{"formula": "rhombohedral NiCaF6", "sg": "No. 148", "case": "+2.4% (11-20) biaxial strain", "xc": "HSE06", "energy at which optical absorption first reaches 10 per micrometre [eV]": 4.533, "reflectivity R(λ = 589 nm) [%]": 5.885, "optical constant n at 589 nm": 1.641, "optical constant k at λ = 589 nm": 0.000, "optical constant n at 193 nm": 2.202, "optical constant k at λ = 193 nm": 0.014}
{"formula": "trigonal Fe2SrBa3S9", "sg": "No. 156", "xc": "PBEsol", "remark": "not the ground state; without LO-TO splitting", "ω_max(Γ) [cm-1]": 364}
{"formula": "monoclinic Cu8Co3", "sg": "No. 12", "xc": "SOGGA", "remark": "doubtful: it includes the strain energy of another functional's geometry", "E_f [eV per atom]": 0.12}
{"formula": "rhombohedral SrMnO3 (strontium manganite)", "sg": "No. 167", "xc": "WC", "remark": "not the ground state", "magnetic moment [μ_B/atom]": 0.60}
{"formula": "trigonal FeBaS2O8", "sg": "No. 164", "case": "ε_[0001] = -1.5%, uniaxial", "xc": "r2SCAN0", "magnetic moment [μ_B/atom]": 0.33}
{"formula": "cubic In4LaCa", "sg": "No. 216", "xc": "PBEsol", "electronic DOS in a window of about ±0.2 eV centered on the Fermi energy [states/eV per atom]": 0.687}
{"formula": "RbICl2", "sg": "P63/mmc", "xc": "HSE06", "mass density [g/cm3]": 2.458, "average nearest-neighbor distance [angstrom]": 2.749, "a-axis lattice constant [angstrom]": 5.336, "unit cell dimension c [angstrom]": 15.52, "Rb-site bond length averaged over the 6 nearest neighbours [angstrom]": 3.357}
{"formula": "tetragonal LiCu2Au", "sg": "No. 119", "case": "+2.4% (110) biaxial strain", "xc": "LDA", "electronic DOS in a window of about ±0.2 eV centered on the Fermi energy [states/eV per atom]": 0.266, "average band velocity magnitude at E_F [10⁵ m/s]": 9.716}
{"formula": "rhombohedral Cu4Fe3", "sg": "No. 146", "case": "+1.5% (10-10) biaxial strain", "xc": "PBEsol", "unit cell dimension c [angstrom]": 6.261, "mass density [g/cm3]": 8.763, "average nearest-neighbor distance [angstrom]": 2.459, "min. Cu–1NN distance [angstrom]": 2.477, "maximum distance from Cu to its first-shell neighbors [angstrom]": 2.572, "relative change in the (10-10) interplanar spacing [%]": -1.087}
{"formula": "orthorhombic tin selenide", "sg": "No. 62", "xc": "r2SCAN+rVV10", "bulk modulus B_0 [GPa]": 29, "experiment": "bulk modulus 39.8 GPa (GeS-type orthorhombic (Phase I), powder, 300 K, EOS fit to synchrotron XRD P-V data)"}
{"formula": "monoclinic Pd7NiZr4Mg4", "sg": "No. 8", "xc": "r2SCAN", "Ni-site bond length averaged over the 11 nearest neighbours [angstrom]": 2.771}
{"formula": "tetragonal Ga3NAs2", "sg": "No. 119", "case": "biaxially strained by +1.6% in the (001) plane, cell otherwise fixed", "xc": "PET-OMat-S+D3(BJ) (machine-learned potential)", "energy relative to the unstrained structure [meV per atom]": 5.913, "average of the two in-plane principal stresses (tension taken as positive) [GPa]": 3.061}
{"formula": "tetragonal Ni12Pt3Fe", "sg": "No. 123", "case": "external pressure of 4 GPa", "xc": "EAM (force field)", "volume per atom [Å^3/atom]": 11.1}
{"formula": "MgScInSiO6", "sg": "R3", "case": "on the lattice of MgAlInSiO6", "xc": "BEEF-vdW", "calculated min. direct gap [eV]": 3.706}
{"formula": "tetragonal Ga2CaSb", "sg": "No. 123", "xc": "r2SCAN", "remark": "doubtful", "average band velocity magnitude at E_F [10⁵ m/s]": 7.391}
{"formula": "hexagonal FeN3O3Br", "sg": "No. 186", "case": "external pressure of 1 GPa", "xc": "rVV10", "volume per atom [Å^3/atom]": 16.3}
{"formula": "Co4SnGe", "sg": "Pmc21", "xc": "r2SCAN", "electronic DOS in a window of about ±0.4 eV centered on the Fermi energy [states/eV per atom]": 0.822, "spin polarization ratio near the Fermi energy [%]": -49.29, "maximum local spin moment [Bohr magnetons]": 1.252}
{"formula": "Hf3WN6", "sg": "Cmc21", "xc": "r2SCAN0", "calculated bandgap [eV]": 3.67}
{"formula": "TlInCl6", "sg": "C2", "case": "-3.6% biaxial strain in the (001) plane, other dimensions held", "xc": "mBEEF", "remark": "doubtful", "direction-averaged hole mass m_h (harmonic mean) [m₀]": 2.437}
{"formula": "orthorhombic Nb4CN3", "sg": "No. 65", "xc": "MS0", "E_f [eV per atom]": -0.88}
{"formula": "triclinic Hg2Cd2Te3S", "sg": "No. 1", "case": "ε_[001] = -3%, uniaxial", "xc": "HSE06", "calculated min. direct gap [eV]": 0.677, "energy relative to the unstrained structure [meV per atom]": 2.360, "axial stress under uniaxial loading (tensile positive) [GPa]": -0.733}
{"formula": "Mn13Co2", "sg": "C2/m", "xc": "PBEsol+DMFT", "calculated bandgap [eV]": 0.00}
{"formula": "triclinic C14H12N2Se4", "sg": "No. 2", "xc": "r2SCAN", "remark": "doubtful: it includes the strain energy of another functional's geometry", "E_f [eV per atom]": 0.05}
{"formula": "cubic ZnMgSc6O2", "sg": "No. 225", "case": "+0.8% (110) biaxial strain", "xc": "PET-OMat-S (machine-learned potential)", "energy relative to the unstrained structure [meV per atom]": 1.372, "average of the two in-plane principal stresses (tension taken as positive) [GPa]": 1.552}
{"formula": "hexagonal NaCs2P", "sg": "No. 194", "xc": "BLYP+D3(BJ)", "bulk modulus B_0 [GPa]": 16}
{"formula": "hexagonal CuNb2", "sg": "No. 194", "case": "external pressure of 5 GPa", "xc": "LDA", "volume per atom [Å^3/atom]": 15.1}
{"formula": "chalcopyrite cadmium tin arsenide", "case": "+1.5% (001) biaxial strain", "xc": "HSE06", "energy relative to the unstrained structure [meV per atom]": 2.883, "average of the two in-plane principal stresses (tension taken as positive) [GPa]": 1.091}
{"formula": "tetragonal GaBa5", "sg": "No. 123", "xc": "TPSS", "remark": "doubtful: it includes the strain energy of another functional's geometry", "E_f [eV per atom]": -0.11}
{"formula": "WNi2Ga", "sg": "P4/mmm", "xc": "LDA", "volume per atom [Å^3/atom]": 12.0}
{"formula": "Nb5CrMn6", "sg": "Immm", "xc": "MACE-MPA-0 (machine-learned potential)", "E_f [eV per atom]": -0.09}
{"formula": "orthorhombic Fe2AgSbTe4", "sg": "No. 39", "case": "biaxially strained by +2.4% in the (001) plane, cell otherwise fixed", "xc": "r2SCAN", "remark": "doubtful: it relaxed to a cell whose proportions differ from the given one's by over 8%", "magnetic moment [μ_B/atom]": 0.00}
{"formula": "monoclinic HfZrO4 (HZO)", "sg": "No. 6", "xc": "MACE-MPA-0 (machine-learned potential)", "volume per atom [Å^3/atom]": 11.6}